First-principles data

crystal  symmetry  system  functional  remark  result  experiment
In3GaSe3S  P3m1  +2.4% biaxial strain in the (0001) plane, other dimensions held  PBE+D3(BJ)  -  strain energy per atom 7.917 meV/atom; average of the two in-plane principal stresses (tension taken as positive) 2.030 GPa  -
CsAu3Se2  P-3m1  -1.5% biaxial strain in the (10-10) plane  MACE-MPA-0+D3(BJ) (machine-learned potential)  -  average volume per atom 29.1 Å3/atom  unstrained CsAu3Se2 (P-3m1): volume = 29.64 Å³/atom (diffraction)
SrHfSb2S2  P4mm  -  GGA-PBE  -  formation energy per atom -0.98 eV per atom  -
InGaAlP3  Cc  -  PBE+D3(BJ)  -  direction-averaged hole mass m_h (harmonic mean) 0.234 m₀  -
SrTiPt2Ga2  Imm2  at 0.5 GPa  r²SCAN  -  electronic density of states near the Fermi level (within about 0.2 eV) 0.671 states/eV per atom  -
Ta3Zr5Si8  Pmm2  -  PET-OMat-S (machine-learned potential)  -  lowest optical phonon frequency at Γ (imaginary shown as negative) -65.94 cm^-1  -
cubic Cs3Sb  -  +1.6% biaxial strain in the (110) plane  GGA-PBE  -  lowest optical phonon frequency at Γ (imaginary shown as negative) 28.12 cm^-1  -
ordered Mg0.25Zn0.75O  P3m1  -2.4% biaxial strain in the (11-20) plane  GGA-PBEsol  -  direction-averaged hole mass m_h (harmonic mean) 0.733 m₀; strain energy per atom 7.423 meV/atom; average of the two in-plane principal stresses (tension taken as positive) -3.829 GPa  -
NaLiTaNbO6  C2  -  GLLB-SC  doubtful  electron effective mass m* 4.93 m₀  -
CsCdIBr2  P4/mmm  on the lattice of CsPbIBr2  r²SCAN  -  mean nearest-neighbour (NN) spacing 3.262 Å; average distance from the Cd site to its 6 nearest neighbors 3.043 Å  -
Na2HgCl3  P-3m1  -  GGA-PBEsol  -  electronic density of states near the Fermi level (within about 0.2 eV) 0.737 states/eV per atom  -
Mg2GeSiO6  R3  R3 order with 12% unlike pairs  HSE06@PBE  -  calculated bandgap 4.02 eV  -
ordered AlP0.5As0.5  P-4m2  -  GFN1-xTB (tight binding)  without LO-TO splitting  ω_max(Γ) 389 cm^-1  -
ordered Sn0.375Si0.625  Cmm2  -  PET-OMat-S (machine-learned potential)  -  formation energy per atom 0.16 eV per atom  -
Sr2BiTaO6  I4/m  -  GGA-PBE  -  electron effective mass m* 0.59 m₀  -
MgGeN2  P3m1  -  r²SCAN  -  lowest optical phonon frequency at Γ (imaginary shown as negative) 165.7 cm^-1  -
GaSbS3  -  sheet  HSE03  doubtful  conduction band minimum below the vacuum level 4.27 eV  -
ordered Sn0.5Ge0.5Te  R-3m  -  GGA-PBEsol  -  calculated bandgap 0.21 eV  -
TaCoW2  F-43m  -  SevenNet-0 (machine-learned potential)  not the ground state; without LO-TO splitting  ω_max(Γ) 133 cm^-1  -
C  Fd-3m  at 3 GPa  DFT-LDA  -  average volume per atom 5.5 Å3/atom  C (Fd-3m) at ambient pressure: volume = 5.67 Å³/atom (323 K, diffraction)
delta-HAlO2  Pmn2_1  -  MACE-MPA-0+D3(BJ) (machine-learned potential)  -  formation energy per atom -2.52 eV per atom  Al2O3(H2O) (boehmite, Cmcm): formation enthalpy = -1974.8 kJ/mol (298 K)
hcp Cu  -  +3% uniaxial strain along [11-20]  GGA-PBE  without LO-TO splitting  ω_max(Γ) 238 cm^-1  -
TaNbO5  Pmn2_1  -  PW91  doubtful: it includes the strain energy of another functional's geometry  formation energy per atom -2.82 eV per atom  -
YAg5  P6/mmm  -  GGA-PBEsol  -  formation energy per atom -0.12 eV per atom  -
CoCrO4  Cmcm  +0.8% biaxial strain in the (010) plane  GGA-PBE  -  net spin moment 0.50 μB per atom  -
NaSi  C2/c  -  GGA-PBEsol  -  calculated bandgap 1.09 eV  -
Ga3Al3P5As  P3m1  -0.5% biaxial strain in the (0001) plane  GGA-PBEsol  -  a-axis length 3.851 Å; unit-cell parameter c 19.18 Å; ρ 3.506 g/cc; mean nearest-neighbour (NN) spacing 2.365 Å; shortest Al nearest-neighbour distance 2.361 Å; distance from aluminum to the furthest atom in its first coordination sphere 2.401 Å  -
ordered Sn0.5Ge0.5  P3m1  -1.2% uniaxial strain along [0001]  GGA-PBEsol  -  average volume per atom 28.4 Å3/atom  -
ScSbSeTe2  -  sheet, -1.2% biaxial strain in its plane  HSE  doubtful  E_vac − E_VBM 6.01 eV  -
Cd2Hg2S2TeSe  Pm  +2.4% uniaxial strain along [001], other dimensions held  Stillinger-Weber (force field)  -  strain energy per atom 4.535 meV/atom; longitudinal stress in uniaxial tension (+) or compression (−) 2.158 GPa  -
Mn2FePtZn4  Pmmm  +2% uniaxial strain along [100]  r²SCAN  -  net spin moment 1.25 μB per atom  -
ordered In0.5Ga0.5Sb  P3m1  -  DFT-LDA  -  average volume per atom 31.1 Å3/atom  -